DFT results

Crystal	Space group	System	Method	Remark	Result	experiment
LiCoO₂	#123	-	DFT-PBE	-	density of states within about 0.4 eV of the Fermi energy 0.659 states/eV per atom; degree of spin polarisation around EF -52.85 %; max. atomic spin moment ms 1.896 μ_B	-
HfZrGe₂O₈	#82	-	DFT-PBEsol	-	computed E_gap 3.9 eV	-
Fe₅Co₂Ni₃	#10	(110) facet, t_film = 8.5 Å	DFT-PBEsol	-	avg. NN distance rNN 2.388 Å; vertical distance between the film's topmost and bottommost nuclei 7.897 Å; minimum nearest-neighbour distance 2.333 Å	-
GaP	-	(110) facet, t_film = 21.1 Å	PBE+D3	-	VBM depth below vacuum 5.3 eV	ionisation energy 5.98 eV (single crystal, (110) face, 1x1 surface)
Si₄H	-	two-dimensional structure, F-terminated in place of the outermost H	DFT-PBE	-	avg. NN distance rNN 2.068 Å; distance between the outermost atomic planes 13.44 Å; substituent–host NN distance in the slab 1.625 Å	-
Hg₄ZnS₅	#160	(112̄0) facet, t_film = 4.2 Å	DFT (LDA)	-	CBM depth below vacuum 4.5 eV	-
HfTiO₄	#119	(100) facet, t_film = 3.9 Å	DFT-HSE06	-	computed E_gap 5.3 eV	HfTiO4 (orthorhombic, Pbcn): optical gap 3.42 eV (film, as deposited, indirect allowed transition, XPS Hf:Ti 0.48:0.52, optical absorption)
WC-type ZrS	#187	-	DFT-PBE	-	atomic volume 18 Å^3/atom	ZrS (P4/nmm): volume 19.88 Å³/atom (diffraction)
TaS₂	-	point defect Bi(Ta) in a sheet, 1 out of 12	DFT-r2SCAN	doubtful: it includes the strain energy of another functional's geometry	ΔE_sub 3.5 eV	-
TiCrC₂	#166	(112̄0) facet, t_film = 7.3 Å	DFT-r2SCAN	doubtful	density of states within about 0.2 eV of the Fermi energy 0.535 states/eV per atom	-
Cs3OCl	Pnma	(010) surface, 9.0 Å film	DFT-PBE	-	surface energy σ 0.1 J m⁻²	-
Pb₄Hf₂ZrSnO₁₂	#38	-	DFT-r2SCAN	-	computed E_gap 2.7 eV	-
PtSeTe	#156	(112̄0) facet, t_film = 3.9 Å	DFT-PBE	-	avg. NN distance rNN 2.521 Å; vertical distance between the film's topmost and bottommost nuclei 2.453 Å; minimum nearest-neighbour distance 2.511 Å	-
VNbSe₄	#187	neutral point defect Va(Nb), 24-atom simulation cell	DFT-PBE	-	density of states within about 0.4 eV of the Fermi energy 0.507 states/eV per atom; degree of spin polarisation around EF -13.95 %; total magnetization of the cell 3.219 μ_B; max. atomic spin moment ms 1.070 μ_B	-
Ti2Cl3Br3	Pm	-	optB88-vdW	-	magnetization M 0.0 Bohr magnetons per atom	-
wurtzite MgO	#186	-	r2SCAN+D4	-	atomic volume 12 Å^3/atom	MgO (Fm-3m): volume 9.34 Å³/atom (diffraction)
BiSbSeTe₂	#160	two-dimensional structure, 1 monolayer	HSE06@PBE	-	computed smallest direct gap 1.436 eV	-
Ni	-	thin film exposing the (001) face, thickness t ≈ 9 Å	DFT-PBE	-	magnetization M 0.7 Bohr magnetons per atom	-
La₃ScO₆	#38	-	DFT-PBEsol	-	computed widest gap in the density of states around EF 3.629 eV; computed HOMO-LUMO energy gap ΔEHL 3.629 eV	-
antifluorite K₂PtCl₆	-	neutral point defect Va(Pt), 36-atom simulation cell	DFT-PBEsol	-	average outward displacement of the defect's nearest neighbors 0.055 Å; largest displacement magnitude among host-lattice atoms 0.128 Å	-
Bi₂Te₂Se	#166	two-dimensional structure, thickness of 2 layers	PBE+D3(BJ)	-	VBM depth below vacuum 5.0 eV	-
Al₂Ga₃As₅	#8	-	DFT-PBE	-	unit-cell parameter a 7.048 Å; b 4.071 Å; unit-cell parameter c 16.76 Å	-
MnS	#166	point defect Sb(Mn), 1 out of 14	DFT-PBE	-	total magnetization of the cell 4.086 μ_B; max. atomic spin moment ms 4.082 μ_B	-
InGaN₂	#26	(010) facet, t_film = 11.7 Å	DFT-PBE	doubtful: it includes the strain energy of another functional's geometry	surface energy σ 1.5 J m⁻²	-